Calculated properties

Crystal & Space group & System & Functional & Remark & Result & observed \\
\hline
Pd$_{3}$Au on Ru(0001) & - & - & PBE & - & d-band center relative to the Fermi level -2.32 eV; lowest energy of exchange with the subsurface layer 1.39 eV; signed deviation of OH from the scaling relation -0.03 eV; oxygen reduction overvoltage 0.770 V & - \\
Al$_{2}$Ba & No. 191 & - & GGA-PBE & - & magnetization M 0.0 μ_B/atom & - \\
MoPZr & No. 189 & - & r²SCAN & - & magnetization M 0.0 μ_B/atom & - \\
GdSI & Pmmn & - & r²SCAN+rVV10 & - & ΔE$_{f}$ -2.0 eV per atom & - \\
D024 ZrPd3 & P63/mmc & - & r²SCAN & - & magnetization M 0.0 μ_B/atom & - \\
Ac$_{3}$Al$_{3}$HO$_{9}$ & No. 1 & no spin & r²SCAN & - & ΔE$_{f}$ -3.1 eV per atom & - \\
BAs grown in a hydrogen ambient (10^−3 bar, 900 °C, anion share 0.25) with Be at a doping level of 10^18.5 cm⁻³ and given a post-growth anneal at 575 °C & - & - & r²SCAN & in holes, at the solubility limit & log10 of the doping limit in cm⁻³ 19.52 & - \\
BrIn & No. 225 & - & r²SCAN & - & bulk modulus B$_{0}$ 19 GPa & - \\
AlGaLa$_{2}$O$_{6}$(11-20) surface & No. 148 & against: InP & band alignment (HSE06, as a correction to r²SCAN) & - & conduction-band discontinuity ΔE$_{C}$ with respect to InP (HSE06 hybrid functional) 2.51 eV; HSE06 valence band offset (hole barrier) from InP 1.89 eV; HSE06 min(CBO, VBO) vs. InP 1.89 eV & - \\
LuIrBi & F-43m & - & r²SCAN+rVV10 & - & magnetization M 0.0 μ_B/atom & - \\
orthorhombic O$_{3}$SnSr & No. 62 & - & HSE & - & calculated bandgap energy 3.5 eV & optical gap 3.88 eV (298 K, direct allowed transition, undoped, UV-visible absorption) \\
β-Y2Si2O7 & C2/m & - & r²SCAN & - & mass per unit volume 4.01 g/cm^3; formation energy ΔE$_{cp}$ relative to the most competing phases -23 meV/atom; cohesive energy (E$_{coh}$) 6.91 eV per atom & density 4.02 g/cm³ (β, theoretical (X-ray) density) \\
(0 1 0)-oriented SmPdAu₂ surface & Pmmn, #59 & - & learned potential, on a structure that it relaxed and DFT didn't & - & E$_{ads}$(C) (MLIP relaxation and energy) 4.12 eV; MLIP adsorption energy of CH$_{3}$ (MLIP-relaxed structure) 0.71 eV; carbon adsorption energy minus CH$_{3}$ adsorption energy, relaxed and evaluated with a machine-learning interatomic potential 3.41 eV & - \\
Si: the Si(001) surface with 1 F, 1 Si and 1 H added, structure 3e5430 & - & - & PBEsol & - & E − E$_{initial}$ -1.32 eV & - \\
jadeite (NaAlSi2O6) & C2/c & - & r²SCAN & - & V/N 10 A^3/atom & volume 10.02 Å³/atom (2 K, diffraction) \\
CrOBr & Pmmn & compare: mixture & LDA & - & volume V calculated within the local density approximation (LDA) 16.27 A^3/atom; energy of formation ΔE$_{f}$ (DFT-LDA) -1.429 eV per atom; highest LDA on-site magnetic moment 2.33 μB & volume 17.40 Å³/atom (diffraction) \\
U2Sb3As & P-4m2 & - & r²SCAN & - & max. atomic moment 2.21 μB; spontaneous magnetization 0.00 T; magnitude of the spin polarisation P at the Fermi energy 0.0 %; min(E$_{non}$-FM) − E$_{FM}$ -112 meV per magnetic atom & - \\
ZrSi2-type Ge$_{2}$Lu(111) surface & - & - & r²SCAN & - & work function 4.0 eV & - \\
ordered PtCd$_{0.5}$Zn$_{0.5}$(102) surface & No. 123 & - & GGA-PBE & - & surface energy γ 1.1 J/m² & - \\
BaCaSiSeS3 & Pnma & - & r²SCAN+U ΔSCF & - & ΔE$_{Stokes}$(Eu²⁺) 0.39 eV & - \\
cubic O$_{3}$SrTi & No. 221 & - & rev-vdW-DF2 & - & magnetization M 0.0 μ_B/atom & - \\
ZnBeS2 & Pna21 & - & r²SCAN & - & calculated bandgap energy 4.0 eV & - \\
Sc2RuTl & P4/mmm & - & r²SCAN+rVV10 & - & magnetization M 0.0 μ_B/atom & - \\
Cu on framework B in siliceous CHA zeolite with 3 Ge & - & - & r²SCAN-D4 & - & binding energy of N$_{2}$ 71.4 kJ mol⁻¹; binding energy of CO$_{2}$ 43.4 kJ mol⁻¹; volumetric mass density 1.97 g/cm^3; restricting pore diameter 3.2 angstrom & - \\